compound, symmetry, system, functional, remark, result, observed
antimonselite (diantimony triselenide), -, -, DD-r2SCANH with spin-orbit coupling, -, calculated bandgap 1.3 eV, "band gap = 1.29 eV (orthorhombic, (Sb4Se6)n ribbons along c, single crystal, 300 K, optical absorption)"
Cr₂VC₂, "Cmcm, No. 63", without spin polarization, r2SCAN+rVV10, -, volume 9 Å3/atom, Cr2VC2 (Cmcm): volume = 9.27 Å³/atom (diffraction)
Mo₁₅SnCa₁₆O₄₈, "P1̄, No. 2", -, r2SCAN+U, the magnetic order is undecided, maximum local magnetic moment 1.07 μ_B; μ_0M_s 0.02 T; min(E_non-FM) − EFM -25 meV per magnetic atom, -
Ti2V3C4, C2/m, (101) surface, r²SCAN, -, surface energy σ 2.1 J/m^2, -